| compound | space group | case | experiment | theory | remark | result |
|---|---|---|---|---|---|---|
| hexagonal Hf5BSb3 | P63/mcm | - | - | r2SCAN | - | V/N 19 Å^3/atom |
| La5Bi4Se | Immm | (011) surface | - | PBEsol | - | work function φ 3.2 eV |
| LiPrIn2 | Cmcm | - | - | r2SCAN+rVV10 | - | volumetric mass density 6.38 g/cm^3; decomposition energy (negative if stable) -8 meV atom⁻¹; total density of states (TDOS) at E_F 0.27 per eV per atom |
| tetragonal Mg2CdZnS4 | I-42m | temperature: 300 | - | HSE06 | - | lattice thermal conductivity along the most conductive direction at 300 K from the Boltzmann transport equation with HSE06 11.54 W m-1 K-1; mean lattice contribution to the thermal conductivity at 300 K with all elements monoisotopic (Boltzmann equation, HSE06) 10.90 W m-1 K-1; τ_4ph⁻¹/τ_tot⁻¹ for heat-carrying phonons at T = 300 K (HSE06, Boltzmann equation) 10.0 %; phonon mean-free-path at a normalised accumulated thermal conductivity of 0.5 at 300 K (Peierls–Boltzmann equation, HSE06) 144.1 nm; 300 K lattice thermal conductivity (LTC) along a from the Peierls–Boltzmann equation using HSE06 11.54 W m-1 K-1; lattice thermal conductivity along the b axis at 300 K from the Boltzmann transport equation with HSE06 11.54 W m-1 K-1 |
| monoclinic ZnSnSbAs | Cc | - | - | r2SCAN+rVV10 | - | modulus of rigidity (G) 31 GPa; Young's modulus E 78 GPa |
| tetragonal In3GaSb4 | I-42m | - | - | r2SCAN with independent particles and HSE06's gap, at long wavelengths | - | long-wavelength birefringence in the independent-particle approximation 0.006; long-wavelength refractive index (IPA) 3.63 |
| chalcopyrite-type LiPN2 | - | - | - | r2SCAN | - | lattice thermal conductivity along the a axis at 300 K from the Boltzmann transport equation with r2SCAN 42.33 W m-1 K-1; κ_L along b at 300 K (r2SCAN, phonon BTE) 42.33 W m-1 K-1; lattice thermal conductivity along [001] at 300 K obtained by solving the BTE with r2SCAN force constants 46.88 W m-1 K-1; MFP below which phonons contribute 50% of κ_lat at 300 K (r²SCAN, BTE) 65.9 nm; average lattice thermal conductivity κ_L at 300 K without isotope scattering (Boltzmann transport equation, r2SCAN) 45.90 W m-1 K-1; four-phonon contribution to the total scattering rate of heat-carrying phonons at 300 K (BTE, r2SCAN) 3.8 % |
| trigonal ZnMnTeO6 | P-31c | - | - | r2SCAN+U | without scattering by spins | κ_ph,a (300 K, r2SCAN+U BTE) 10.06 W m-1 K-1; b-axis κ_L at 300 K from the phonon BTE with r2SCAN+U 10.06 W m-1 K-1; κ_L along c at 300 K (r2SCAN+U, phonon BTE) 4.94 W m-1 K-1; lattice thermal conductivity along the most conductive direction at 300 K (BTE, r2SCAN+U) 10.06 W m-1 K-1; average lattice thermal conductivity of the isotopically pure crystal at 300 K (BTE, r2SCAN+U) 8.47 W m-1 K-1 |
| monoclinic Sr3CaN2Cl2 | Cm | (010)-oriented surface | - | r2SCAN+rVV10 | - | specific surface energy 1.0 J/m² |
| SrZrO3 | Pnma | - | formation enthalpy = -1767.3 kJ/mol (298 K) | r2SCAN+rVV10 | - | heat of formation -3.7 eV per atom |
| cubic MgCd3S4 | P-43m | (210)-oriented surface | - | r2SCAN | - | specific surface energy 0.6 J/m² |
| tetragonal ZnBe3Te4 | I-42m | - | - | r2SCAN+rVV10 | - | modulus of rigidity (G) 37 GPa; Young's modulus E 92 GPa |
| monoclinic Ga5P3Se3 | Cc | carriers: electrons | - | HSE06 | - | minimum vertical separation between the two lowest conduction bands near the CBM (HSE06, up to 5 eV) 0.00 eV |
| orthorhombic Nd2NiO4 | Cmce | - | volume = 12.98 Å³/atom (diffraction) | r2SCAN+U | - | V/N 13 Å^3/atom |
| tetragonal Cd3ZnS4 | I-42m | - | - | r2SCAN, quasi-harmonic to first order | - | direction-averaged linear expansion coefficient α_L(300 K) computed with the r2SCAN functional 5.4 ppm/°C; linear thermal expansivity α averaged from 300 K to 1000 K using the r2SCAN meta-GGA 6.1 ppm/°C; r2SCAN Grüneisen parameter γ at 300 K 0.64; r2SCAN thermal pressure coefficient at 300 K 1.03 MPa/K |
| wurtzite-stannite Cu2HgSiS4 | - | - | - | strained cells' levels (r2SCAN, without spin-orbit coupling) | - | valence-band deformation potential 1.6 eV |
| orthorhombic BaCdO2 | Pnma | - | volume = 16.86 Å³/atom (diffraction) | r2SCAN | - | V/N 17 Å^3/atom |
| orthorhombic ScIr2B2 | Fddd | - | - | r2SCAN | - | heat of formation -0.7 eV per atom |
| Y6C2N | C2/m | - | - | r2SCAN | - | site magnetic moment (max.) 0.04 Bohr magnetons; magnetization 0.06 T; spin polarization ratio at the Fermi energy (absolute value) 3 % |
| orthorhombic ZnAlSbTe | Pca21 | - | - | r2SCAN | - | magnetic moment per atom 0.0 μB/atom |
| delafossite LuAgO2 | R-3m | - | - | Boltzmann equation in r2SCAN | - | proportion of κ_L due to wave-like phonon tunnelling at 300 K (Boltzmann equation, r2SCAN) 0.80 %; κ_ph anisotropy ratio (max/min, 300 K, r2SCAN-BTE) 1.25; lattice thermal conductivity along the least conductive direction at 300 K (BTE, r2SCAN) 11.99 W m-1 K-1; mean relative phonon linewidth at 300 K (BTE, r2SCAN) 2.30 %; directionally averaged lattice thermal conductivity κ_L at 300 K from the r2SCAN phonon BTE 12.98 W m-1 K-1; direction-averaged κ_L (r2SCAN, 300 K, 50 nm grains) 6.3 W m-1 K-1 |
| Ca2In2Te5 | P-3m1 | - | - | rev-vdW-DF2 | - | magnetic moment per atom 0.0 μB/atom |
| rhombohedral Ba2La2ZnW2O12 | R-3 | - | - | a learned potential, at 300 K with vibrations, on a structure that the potential relaxed and DFT didn't | - | MLIP atomic volume at 300 K with phonon contributions 13.45 Å^3/atom |
| trigonal Sc2NH | P3m1 | - | - | r2SCAN with spin-orbit coupling | - | signed inversion gap at the r2SCAN level (positive if normal, negative if inverted) -0.05 eV |